DFT results

Crystal & Space group & Case & experimental value & Functional & Remark & Result \\
\hline
Ga$_3$LaSc$_2$ & P4/mmm, tetragonal & +1.6% biaxial strain parallel to (001) & - & HSE & - & computed energy band gap 0.00 eV \\
Al$_2$Cu$_3$Y & P6/mmm, hexagonal & - & - & optB88-vdW & - & mean density of states in a window of roughly ±0.2 eV centred on E$_F$ 0.485 states/eV per atom \\
La$_2$OY$_2$ & P4/mmm, tetragonal & with the lattice vectors of Y$_2$Sc$_2$O & - & GGA-PBEsol & - & mean nearest-neighbour (NN) spacing 2.492 Å; first-shell ⟨d⟩ at the La site 3.168 Å \\
MoNb5N6 & P-62m & - & - & r²SCAN & - & volume per atom 10.5 Å³ per atom \\
CuO (cupric oxide) & P4$_2$/mmc, tetragonal & - & - & PBEsol+DMFT & - & largest persistent d-electron local moment in the paramagnet 0.829 μ_B; maximum equal-time d-shell moment 0.936 μ_B \\
AuNaSnZn$_2$ & I4mm, tetragonal & with the lattice vectors of SrAuZn$_2$Sn & - & GGA-PBEsol & - & computed energy band gap 0.00 eV \\
TaNbRu4Pt2 & I4/mmm & - & - & SevenNet-l3i5 (machine-learned potential) & without LO-TO splitting & highest phonon wavenumber at q = 0 (without LO–TO splitting) 201 cm⁻¹ \\
C$_6$Y & R-3m, rhombohedral & - & - & PET-OMat-S (machine-learned potential) & - & volume per atom 10.3 Å³ per atom \\
Bi$_2$O$_2$Se (bismuth oxyselenide) & I4/mmm, tetragonal & -3% biaxial strain parallel to (110) & unstrained Bi2O2Se (body-centred tetragonal layered, I4/mmm): a = 3.89 Å (X-ray diffraction) & GGA-PBEsol & - & lattice constant a 3.853 Å; unit cell dimension c 11.79 Å; ρ$_{calc}$ 10.05 g/cm³; mean nearest-neighbour (NN) spacing 2.469 Å; minimum first-shell coordination distance d$_{min}$ of O 2.298 Å; longest O–X distance (X = first-shell neighbor) 2.298 Å \\
I$_4$InK$_2$Na & P2/m, monoclinic & - & - & HSE & - & computed E$_g$^dir 3.579 eV \\
CoMoPt$_2$ & Cmcm, orthorhombic & - & - & HISS & - & computed energy band gap 0.00 eV \\
Rb2Cd2F4BrCl & I4mm & - & - & HSE & doubtful: it includes the strain energy of another functional's geometry & E$_{mix}$ (ref. RbCdF$_2$Cl and RbCdF$_2$Br, both P4mm) 1.925 meV/atom \\
Al$_2$GaN$_5$Sc$_2$ & I-4m2, tetragonal & - & - & r²SCAN & - & electron effective mass m* 0.46 m0 \\
GeSi & Imm2, orthorhombic & at a pressure of 1 GPa & Si0.5Ge0.5 (alloy, amorphous): optical gap 1.43 eV (film, hydrogenated a-Si,Ge:H, about 50 at.% Ge, magnetron sputtered, Tauc plot) & HSE & - & computed energy band gap 0.55 eV \\
Cd$_3$Mg$_2$S$_5$ & R-3m, rhombohedral & ε$_{biax}$ = +2% in the (10-10) plane, all other strains zero & - & GGA-PBEsol & doubtful & ε$_s$ 29.8 \\
Ni$_2$Sc$_3$Zn & P4/mmm, tetragonal & - & - & AM05 & doubtful & mean density of states in a window of roughly ±0.2 eV centred on E$_F$ 0.718 states/eV per atom \\